{"compound": "Li3VO4", "space_group": "Pmn21", "experiment": "optical gap = 3.87 eV (single crystal, UV-visible transmission edge)", "method": "HSE06", "calculated E_gap [eV]": 5.77}
{"compound": "tetragonal Cs4ZnSbCl3", "space_group": "P4/nmm", "method": "HSE06", "calculated E_gap [eV]": 0.00}
{"compound": "rhombohedral BaHf(BO3)2", "space_group": "R-3m", "method": "r2SCANh", "calculated direct gap E_g^dir [eV]": 5.84, "calculated density [g/cc]": 5.57}
{"compound": "monoclinic LiV3O6", "space_group": "C2", "method": "r2SCAN", "calculated density [g/cc]": 4.45, "atomisation energy per atom [eV per atom]": 5.86, "DOS(E_F) [per eV per atom]": 0.173}
{"compound": "cubic FeBe4Al", "space_group": "F-43m", "method": "r2SCAN", "bulk elastic modulus [GPa]": 138}
{"compound": "Ca3Bi6Te2Cl8", "space_group": "C2/m", "method": "r2SCAN+rVV10", "magnetic moment [μ_B/atom]": 0.00}
{"compound": "tetragonal Ba2TaAg3P4", "space_group": "P4_2/nnm", "method": "r2SCAN", "shear modulus μ [GPa]": 26, "Young's modulus E [GPa]": 69}
{"compound": "monoclinic CrTiO3", "space_group": "Cc", "method": "r2SCAN+U", "calculated density [g/cc]": 4.78}
{"compound": "vacancy-ordered double perovskite Rb2PdBr6", "experiment": "volume = 27.94 Å³/atom (diffraction)", "method": "r2SCAN", "V/N [Å³ per atom]": 31.9}
{"compound": "monoclinic Sr2CoO3Cl", "space_group": "P2_1/m", "method": "r2SCAN+U", "E_form [eV per atom]": -2.43}
{"compound": "tetragonal Ba3Hg2Cd6Zn4", "space_group": "I4/mmm", "method": "r2SCAN", "E_form [eV per atom]": -0.30}
{"compound": "tetragonal Cs2MgSiTe4", "space_group": "I-42m", "system": "start: r²SCAN", "method": "GW (G0W0 from r2SCAN)", "calculated E_gap [eV]": 2.96}